{"compound": "In", "space_group": "Im3̄m", "method": "r2SCAN", "volume per atom [Å³/atom]": 27, "expt.": "In (I4/mmm): volume 26.02 Å³/atom (diffraction)"}
{"compound": "C6 Si5 Sn1", "space_group": "P3m1", "system": "Liᵢ[0], 48-atom cell, from the pure elements", "method": "PBE+D3(BJ)", "remark": "doubtful: it includes the strain energy of another functional's geometry", "ΔEf [eV]": 2.6}
{"compound": "RuO2", "space_group": "P42/mnm", "system": "(001) surface, 6.2 Å film", "method": "PBEsol", "work function Φ [eV]": 4.5, "expt.": "RuO2 (P42/mnm): work function 5 eV"}
{"compound": "(100) Fe1 Li1 P1 surface", "space_group": "P4/nmm", "system": "7.3 Å film", "method": "PBEsol", "remark": "doubtful", "work function Φ [eV]": 4.3}
{"compound": "Cd1 Mg1 O4 Zn2", "space_group": "P1", "system": "V_{Zn}[0] (site 1 of 2), 32-atom cell", "method": "PBEsol", "calculated width of the largest electronic gap close to EF [eV]": 0.859, "calculated HOMO-LUMO gap [eV]": 0.000}
{"compound": "H4 Mg3 O5", "space_group": "P3̄m1", "system": "V_{H}[0] (site 2 of 2), 48-atom cell", "method": "PBE+D3(BJ)", "avg. 1NN radial relaxation around the defect (+ outward, − inward) [angstrom]": -0.196, "greatest distance moved by any host atom [angstrom]": 0.428}
{"compound": "AuTlSe2", "space_group": "I-4m2", "method": "LDA", "remark": "doubtful: it includes the strain energy of another functional's geometry", "formation energy from the elements [eV/atom]": 0.1}
{"compound": "B1 N1", "system": "thin film exposing the (110) face, about 8 Å thick, with In for the outermost B", "method": "HSE06", "calculated band gap [eV]": 0.0}
{"compound": "ordered Sb₂S₁.₅Te₁.₅", "space_group": "Cm", "system": "two-dimensional crystal, 1 layer", "method": "PBE+D3(BJ)", "remark": "doubtful", "electron affinity (EA) [eV]": 4.9}
{"compound": "Nb1 Se8 Ta1 W2", "space_group": "Pmm2", "system": "V_{Se}[0] (site 4 of 4), 24-atom cell, from the pure elements", "method": "PET-MAD-S 1.6 (machine-learned potential)", "remark": "doubtful: it includes the strain energy of another functional's geometry", "ΔEf [eV]": 3.7}
{"compound": "(112̄0) Cs1 Li1 S1 surface", "space_group": "P6₃/mmc", "system": "6.4 Å film", "method": "HSE06@PBE", "ionization energy [eV]": 4.3}
{"compound": "zinc-blende CdTe", "space_group": "F-43m", "system": "(110) surface, 9.1 Å film", "method": "PBE", "surface formation energy [J m-2]": 0.2}